hexagonal Ti₃Ir₂PdAl₃ (P6̄2m, hexagonal); TM; calculated band gap 0.0 eV
orthorhombic ScNbO₄ (Cmc2₁, orthorhombic), (001) in-plane biaxial strain of +2.4%; AM05; calculated band gap 2.5 eV; vs expt.: unstrained ScNbO4 (monoclinic wolframite-type, P2/c): band gap 4.8 eV (powder, UV-vis diffuse reflectance)
monoclinic BaZrAs₂O₈ (C2/m, monoclinic), at the lattice parameters of BaTiAs₂O₈; GW (G0W0@HSE06); calculated band gap 7.2 eV
BaPd2Sn (R-3m); hybrid DFT (HSE06); calculated band gap 0.0 eV
tetragonal NaCdPTe₄ (I4̄, tetragonal); hybrid DFT (HSE06); calculated band gap 1.7 eV
triclinic CuAgGeS₂Te (P1, triclinic); DFT (PBEsol); calculated band gap 0.2 eV
BaCaSe2 (P63/mmc), on the lattice of BaCaS2; N12; calculated band gap 1.5 eV
trigonal Li₃YSc₂S₃Te₃ (P31m, trigonal), (101̄0) in-plane biaxial strain of +1.6%; LDA (VWN); calculated band gap 1.0 eV
monoclinic ordered Ba₀.₅Sr₀.₅Au₂AgZn₂ (C2/m, monoclinic); hybrid DFT (HSE06); calculated band gap 0.0 eV
orthorhombic Ba₅P₄ (Cmce, orthorhombic), (001)-plane biaxial strain: +3%, cell clamped out of plane; hybrid DFT (HSE06); calculated band gap 1.6 eV
tetragonal Al₃BN₂P₂ (P4̄m2, tetragonal), (001)-plane biaxial strain: +2.4%, cell clamped out of plane; WC; calculated band gap 0.5 eV
tetragonal HfCd (P4/nmm, tetragonal); hybrid DFT (HSE06); calculated band gap 0.0 eV
CdIn2Se2Te2 (C2); hybrid DFT (HSE06); calculated band gap 1.6 eV
Ag4Sn2Se3STe2 (P1); hybrid DFT (HSE06); calculated band gap 0.9 eV
trigonal TaMoS₃Se (P3m1, trigonal); HSE06+D3(BJ); calculated band gap 0.0 eV
rhombohedral Cs₃K₂AgSb₂ (R3̄m, rhombohedral), (0001)-plane biaxial strain: -4.5%, cell clamped out of plane; DFT (r2SCAN); calculated band gap 1.8 eV